Simulation summary

monoclinic ordered Hf0.6Zr0.4S1.2Se0.8 (Cm) was studied in rev-vdW-DF2, where its mean atomic volume equals 23 A^3/atom.
tetragonal Mn4FeNi5 (P4/mmm) was studied in r2SCAN, where its mean atomic volume equals 12 A^3/atom.
Within r2SCAN, orthorhombic Ga3NP2 (Imm2) is found to have a mean atomic volume of 17 A^3/atom.
tetragonal Fe2CoPtNi2 (P4mm) was studied in PBEsol, where its mean atomic volume equals 12 A^3/atom.
Cd4AsSe2I (I-4) was studied in PBEsol, where its mean atomic volume equals 30 A^3/atom.
Within PBEsol, trigonal TaTi2SiC4 (P3m1) is found to have a mean atomic volume of 13 A^3/atom.
Within PET-OMAD-S (machine-learned potential), trigonal WSiGe (P3_212) is found to have a mean atomic volume of 14 A^3/atom.
orthorhombic BaCuSnSb (Cmcm) was studied in PET-MAD-S 1.6 (machine-learned potential), where its mean atomic volume equals 27 A^3/atom.
monoclinic Ag5Au2 (C2/m) was studied in r2SCAN, where its mean atomic volume equals 17 A^3/atom.
monoclinic V2SeS3H2 (Pm) was studied in rev-vdW-DF2, where its mean atomic volume equals 14 A^3/atom.
Within HSE06, tetragonal silver orthosilicate (P4_2/n) is found to have a mean atomic volume of 15 A^3/atom. In experiments on it, the volume is 14.75 Å³/atom (diffraction).
alpha-LiBi was studied in PET-MAD-S 1.6 (machine-learned potential), where its mean atomic volume equals 24 A^3/atom.
tetragonal TiTaNiAu (P4mm) was studied in PET-OMat-S (machine-learned potential), where its mean atomic volume equals 16 A^3/atom.
monoclinic ordered Ge0.75Si0.25 (P2_1/m) was studied in r2SCAN, where its mean atomic volume equals 22 A^3/atom.
monoclinic lead(II) selenide (C2/m) was studied in LDA, where its mean atomic volume equals 29 A^3/atom. In experiments on PbSe (Fm-3m), the volume is 28.71 Å³/atom (diffraction).
Within PET-MAD-S 1.6+D3(BJ) (machine-learned potential), Sr2Ag4Te3S (Amm2) is found to have a mean atomic volume of 26 A^3/atom.
monoclinic Pd3Au3InSb (Pm) was studied in MS1, where its mean atomic volume equals 17 A^3/atom.
Within PET-OMat-S (machine-learned potential), rhombohedral NiCu (R-3m) is found to have a mean atomic volume of 11 A^3/atom.
In5NP3As (R3m) was studied in PBEsol, where its mean atomic volume equals 24 A^3/atom.
Within r2SCAN, orthorhombic Mg2PtPd3 (Cmmm) is found to have a mean atomic volume of 15 A^3/atom.
Within GAM, monoclinic Ca3ScNBiSb (C2/c) is found to have a mean atomic volume of 26 A^3/atom.
cubic Mn3Cr5Co4Ge4 (P-43m) was studied in PBEsol (remark: doubtful), where its mean atomic volume equals 12 A^3/atom.
Within PBEsol, orthorhombic Mn2Fe3Al3 (Immm) is found to have a mean atomic volume of 11 A^3/atom.
Within r2SCAN, cubic Ta3SiGe4 (P-43m) is found to have a mean atomic volume of 24 A^3/atom.